First-principles data

compound & space group & case & measured & theory & remark & result \\
\hline
6H-BTO & - & -2% uniaxial strain along [0001] & - & SevenNet-0+D3(BJ) (machine-learned potential) & - & E_strain 4.018 meV per atom; uniaxial normal stress (compression negative) -4.840 GPa \\
K2PdH4 & I4/mmm, no. 139 & - & - & GGA-PBE & - & cell volume per atom 18.9 Å3/atom \\
Fe2Co3Pt3 & P4mm, no. 99 & -0.5% uniaxial strain along [100] & - & GGA-PBEsol & - & cell parameter along the c axis 7.196 Å; ρ 14.49 g/cm3; mean nearest-neighbor separation 2.511 Å; shortest Fe nearest-neighbour distance 2.446 Å; maximum distance from Fe to its first-shell neighbors 2.790 Å; avg. transverse strain εT 0.193 % \\
rutile-type BeF2 & P42/mnm & - & - & r²SCAN & - & calculated Eg^dir 9.797 eV \\
lithium orthotitanate & Cmcm, no. 63 & - & - & PBEsol+U & - & calculated Eg^dir 4.986 eV \\
LaYSc2O6 & Cm, no. 8 & +1.5% uniaxial strain along [100] & - & GGA-PBEsol & doubtful & directionally averaged hole effective mass (harmonic mean) 1.705 m0 \\
NdFeO3 & Pm-3m & at 15 GPa & NdFeO3 (Pnma) at ambient pressure: ordered moment 4.57 μB (for Fe, 43 K, neutron powder diffraction) & GGA-PBEsol & not the ground state & D(E) averaged from about 0.2 eV below to about 0.2 eV above EF 1.677 states/eV per atom; spin polarization near the Fermi level 56.40 %; maximum atom-resolved spin moment 2.988 Bohr magnetons \\
BiIn3Se3Te3 & - & sheet & - & rSCAN & doubtful & ionization potential 5.84 eV \\
ordered Si0.5Ge0.25Sn0.25 & P3m1, no. 156 & +1.5% uniaxial strain along [0001], other dimensions held & - & GGA-PBEsol & - & D(E) averaged from about 0.2 eV below to about 0.2 eV above EF 0.101 states/eV per atom \\
GeSi5 & I-4m2, no. 119 & -2.25% biaxial strain in the (001) plane, other dimensions held & - & Tersoff (force field) & without LO-TO splitting & highest-frequency Γ mode without LO–TO splitting 559 1/cm \\
Sc3Al2InN6 & C2/m, no. 12 & - & - & MACE-MPA-0 (machine-learned potential) & - & isotropic shear modulus μ (Hill approximation) 128.1 GPa; isotropic Young's modulus in the Voigt–Reuss–Hill (VRH) scheme 317.5 GPa \\
MgZnNBr & R3m, no. 160 & at 1.5 GPa & - & r²SCAN+D3(BJ) & - & directionally averaged hole effective mass (harmonic mean) 0.681 m0 \\
Ti2V2Mn2FeCo & P4mm, no. 99 & +2% uniaxial strain along [001] & - & GGA-PBEsol & - & a-axis length 4.052 Å; cell parameter along the c axis 5.883 Å; ρ 7.261 g/cm3; mean nearest-neighbor separation 2.476 Å; shortest Co nearest-neighbour distance 2.500 Å; maximum distance from Co to its first-shell neighbors 3.065 Å \\
AgMnNiF6 & P42nm, no. 102 & - & - & PBE+U & - & ΔEf -2.25 eV atom⁻¹ \\
BeZnO2 & P3m1, no. 156 & -1.5% uniaxial strain along [1-100], other dimensions held & - & GGA-PBE & - & calculated Eg^dir 2.127 eV \\
WMoSTe3 & Imm2, no. 44 & -2% biaxial strain in the (010) plane & - & GGA-PBEsol & - & calculated Eg^dir 0.550 eV \\
Pb3ZnSe4 & R-3m, no. 166 & - & - & PET-MAD-S 1.6 (machine-learned potential) & - & cell volume per atom 26.5 Å3/atom \\
Ba3SrZr2O8 & Amm2 & +3% uniaxial strain along [001] & - & r²SCAN & - & uniaxial normal stress (compression negative) 4.484 GPa \\
ZnCu3O4 & I4mm & - & - & PBE+D3(BJ) & - & cell volume per atom 11.8 Å3/atom \\
PdPtZn2 & P4/mmm, no. 123 & - & - & GGA-PBE & - & cell volume per atom 14.5 Å3/atom \\
HfNbS4 & I-4m2, no. 119 & at 5 GPa & - & LAK & - & calculated energy band gap 0.00 eV \\
In3PAs2 & C2221, no. 20 & - & - & SCAN & doubtful: it includes the strain energy of another functional's geometry & ΔEf -0.32 eV atom⁻¹ \\
CaMgSeTe & R3m & - & - & GGA-PBE & - & cell volume per atom 26.5 Å3/atom \\
smithsonite (zinc carbonate) & - & +0.5% biaxial strain in the (0001) plane & - & HSE06@PBE & - & calculated Eg^dir 6.833 eV \\